Calculated properties

formula	space group	case	expt.	method	calculated VBM–CBM gap [eV]
KPF6 (potassium hexafluorophosphate)	R-3, #148	+3.6% shear, axes [0001] and [11-20]	-	hybrid DFT (HSE06)	9.74
ordered Zr0.5Ti1.5B	P-1, #2	+0.75% equibiaxial strain in (100)	-	hybrid DFT (HSE06)	0.00
ordered SnS0.25Se0.75	P4/mmm, #123	lattice fixed to that of Pb4SSe3	unstrained SnS0.25Se0.75 (alloy, Pnma): band gap = 0.94 eV (300 K)	DFT (PBEsol)	0.00
Ga2B2N3Sb	P3m1, #156	-	-	rMGGAC	0.00
Nb2Mg2O7	C2/m, #12	-	-	TPSS	3.48
Nb4InGaC2	P-6m2	-0.8% biaxial strain in the (0001) plane	-	TM	0.00
HMnOBr	Cmc2_1, #36	-	-	PBEsol+DMFT	3.98
VNbO5	P4/nmm	+1.5% uniaxial strain along [100], other dimensions held	-	rev-vdW-DF2	1.27
ZrMn4In	F-43m	spins tetrahedral	-	hybrid DFT (HSE06)	0.00
AgLiB2S4	I-4, #82	+3.38% shear, axes [110] and [001]	-	DFT (PBEsol)	1.85
AgBaSb	P-6m2, #187	-	-	HSEsol	0.51
PbGeSO6	P312	-	-	DD-RSH-CAM	5.49
Li4Cu3	I4/mmm	-	-	HSE12s	0.00
In2O3 (indium oxide)	C2/m, #12	-	In2O3 (cubic, Ia-3): band gap = 2.8 eV	hybrid DFT (HSE06)	2.02
Nb2Ta2GeP7	P1, #1	-	-	TASK	0.00
ReWZr2S8	Pmm2, #25	+1.5% shear, axes [100] and [001]	-	DFT (LDA)	0.00
Co4P4Se3S	R3	+3% biaxial strain in the (11-20) plane, other dimensions held	-	hybrid DFT (HSE06)	1.52
K2BaSnI6	R3	at 4 GPa	-	optB86b-vdW	2.71
LaKO2	P6_3/mmc, #194	-	-	GW (G0W0@PBE)	5.20
ordered MoReS3.5Te0.5	Pm, #6	-	-	HSE06+D3(BJ)	0.00
Bi2SnIn5AsTe	P1, #1	lattice fixed to that of In5SnSb2AsTe	-	DFT (r2SCAN)	0.00
MgCN2 (magnesium cyanamide)	R-3m, #166	-1.5% equibiaxial strain in (11-20)	-	M06-SX	5.79
LiTiSe2	R-3m	-	-	DFT (r2SCAN)	0.00
Pd6Au5In	P2/m	on the lattice of Pd6Au5Ag	-	hybrid DFT (HSE06)	0.00
MnIrFe4Si2	P-4m2, #115	-	-	hybrid DFT (HSE06)	0.00
HgBeC2N4	C222, #21	-	-	hybrid DFT (HSE06)	2.72
SrBaPBr	R3m, #160	-	-	N12	1.54
rutile (titanium dioxide)	-	-	band gap = 3.0 eV (rutile)	DFT (PBEsol)	1.86
orthorhombic strontium molybdate(IV)	-	+0.75% uniaxial deformation along [001]	-	PBEsol+DMFT	0.00
MgNb2O5	Cmcm	-	-	hybrid DFT (HSE06)	1.11
AlGa2As2P	P3m1, #156	-	-	hybrid DFT (HSE06)	1.60
Zn2CaO3	Immm, #71	P = 10 GPa	-	B3LYP	3.57